compound, space group, functional, result, observed
CdMnTe2, R3m, r²SCAN+rVV10, calculated bandgap 1.81 eV, "CdMnTe2 (alloy, F-43m): band gap = 2.2 eV (293 K, optical absorption edge)"
Mn3Al2Ge, Cmmm, r2SCAN, volume 13.9 Å³/atom, -
Tl2Sn2S5, C2/c, HSE06, calculated bandgap 2.12 eV, band gap = 1.17 eV
Cu2Sc2O5, Pna21, HSE06, HSE06 Young's modulus 191 GPa; HSE06 shear modulus G 74 GPa; Heyd–Scuseria–Ernzerhof (HSE06) bulk modulus B 157 GPa; specific modulus 39.1 GPa cm³/g, -
Y2GeP, Cmcm, r2SCAN, volume 23.0 Å³/atom, -
C2Nb2Zr, R3m, r2SCAN, formation enthalpy -0.70 eV atom⁻¹, -
Ca4IrO6, R-3c, HSE06, formation enthalpy -2.41 eV atom⁻¹, -
Rb2Zn(SO4)2·6H2O, P21/c, r²SCAN+U+rVV10, calculated minimum direct energy gap 5.64 eV, -